DFT results

- RuO2 in P42/mnm, Zr substituting for Ru, 25% Zr: HSE06 density of states within about 0.4 eV of the Fermi level 0.245 states/eV per atom
- Au2Ag3 in Immm, (010) surface, 8.2 Å film: MS-B86bl (remark: doubtful) density of states within about 0.2 eV of the Fermi level 0.262 states/eV per atom
- ScTaRuFe(110) surface in F$\bar{4}$3m, #216, 4.4 Å thin film: PBEsol density of states within about 0.2 eV of the Fermi level 1.163 states/eV per atom
- Pd7ZnAs2Te2 in C2/m: HSE06 density of states within about 0.4 eV of the Fermi level 0.328 states/eV per atom
- Ba$_2$Pt$_6$SnGe in C2/m, #12, neutral point defect Pt$_{i}$, pure-element reservoirs, 30-atom supercell: HSE06 (remark: doubtful: it includes the strain energy of another functional's geometry) defect formation energy 0.52 eV
- La2Zn2Al3 in P21/m, neutral Zn vacancy, 28-atom cell, from the pure elements: HSE06 (remark: doubtful: it includes the strain energy of another functional's geometry) defect formation energy 1.60 eV
- IrBiO$_4$ in P2$_1$/c, #14: vdW-DF-cx density of states within about 0.4 eV of the Fermi level 0.553 states/eV per atom
- ε-dititanium nitride in P4$_2$/mnm, #136: r²SCAN volume 12.3 Å³/atom; vs experiment: volume 12.37 Å³/atom (diffraction)
- SrRhGa3 in I4mm, (100) surface, 6.5 Å film: rev-vdW-DF2 density of states within about 0.2 eV of the Fermi level 0.662 states/eV per atom
- Mg$_2$NiBr$_6$ in C2/m, #12, two-dimensional crystal, 2-layer: r2SCAN+rVV10 electron affinity 4.95 eV
- Li$_2$ReBr$_6$ in P$\bar{3}$1m, #162, two-dimensional crystal, 2-layer: HSE06 (remark: not the ground state) net moment 0.33 μB/atom
- TaMoRuRh$_5$ in Amm2, #38: r²SCAN volume 14.2 Å³/atom
- HP3-silicon disulfide, point defect Bi$_{Si}$, substituted fraction x = 1/16: PBEsol net spin moment of the cell 1 μB, largest spin moment on one atom 0.122 μB
- tetragonal manganese mononitride, point defect Cd$_{Mn}$, substituted fraction x = 1/16: HSE06 substitution energy 2.87 eV
- TiNb$_5$Mo$_6$ in Immm, #71, neutral point defect Nb$_{Mo}$ (next to 6 Nb and 2 Ti), pure-element reservoirs, 24-atom supercell: r²SCAN defect formation energy 0.33 eV
- α-lead dioxide: r²SCAN lattice constant a 5.045 Å, lattice constant b 5.949 Å, lattice constant c 5.481 Å; vs experiment: a = 4.948, b = 5.951, c = 5.497 Å (diffraction, on the paper's own axes)
- YScIn$_2$N$_4$ in Cmmm, #65, neutral point defect Sc$_{Y}$, pure-element reservoirs, 32-atom supercell: r²SCAN defect formation energy -0.24 eV
- HgTeO3 in P-1, Ga substituting for Hg (5-fold site), 1 in 8: SOGGA net spin moment of the cell 0.974 μB, largest spin moment on one atom 0.166 μB
- Ca$_2$YCu$_9$ in C2/m, #12, neutral point defect V$_{Ca}$, pure-element reservoirs, 36-atom supercell: PBEsol defect formation energy 1.12 eV
- InSnBi in P3m1, #156, neutral point defect Sn$_{Bi}$, pure-element reservoirs, 27-atom supercell: optB86b-vdW (remark: doubtful: it includes the strain energy of another functional's geometry) defect formation energy -0.15 eV
- Sr2AgCu3Sb4 in P-4m2, neutral Cu vacancy (5-fold site), 30-atom cell: r²SCAN mean outward shift of the defect site's first shell of neighbours -0.047 Å, largest shift of a host atom 0.156 Å
- CaFeNiSi2 in I-4m2, Zn substituting for Fe, 1 in 5: r²SCAN density of states within about 0.4 eV of the Fermi level 0.522 states/eV per atom
- ordered Hf$_{0.75}$Ti$_{0.25}$Al$_2$ in R3m, #160, point defect Sc$_{Ti}$, substituted fraction x = 1/4: HISS density of states within about 0.4 eV of the Fermi level 0.251 states/eV per atom
- Ni$_6$Zn$_2$C in Fm$\bar{3}$m, #225, point defect Ag$_{Zn}$, substituted fraction x = 1/8: TPSS (remark: doubtful: it includes the strain energy of another functional's geometry) substitution energy 1.57 eV